Computed values

La2MoO6 (I-42m) / r²SCAN / volume 16.6 Å³/atom [measured: volume = 14.85 Å³/atom (diffraction)]
MgSnAsP (No. 24) / r2SCAN+rVV10 / bulk modulus 59 GPa
LiNiMnO4 (No. 74), (001) slab / r²SCAN (remark: may be polar) / surface energy 1.28 J/m2
NiAs-type IrSn / r²SCAN / density 13.30 g/cm³ / energy above competing phases -20 meV/atom / cohesive energy 5.45 eV/atom / states at Fermi level 0.37 per eV per atom
YAlSe3 (No. 6), (100) slab / r2SCAN+rVV10 (remark: may be polar) / surface energy 0.44 J/m2
La4SeS2 (No. 166) / r²SCAN / formation energy -1.99 eV/atom
Ca3SnSe4 (No. 166), (01-15) slab / r2SCAN+rVV10 / surface energy 0.54 J/m2
Hg7Cd8PtSe8S8 (No. 1), no spin / r2SCAN+rVV10 / density 6.71 g/cm³ / cohesive energy 2.57 eV/atom / states at Fermi level 0.01 per eV per atom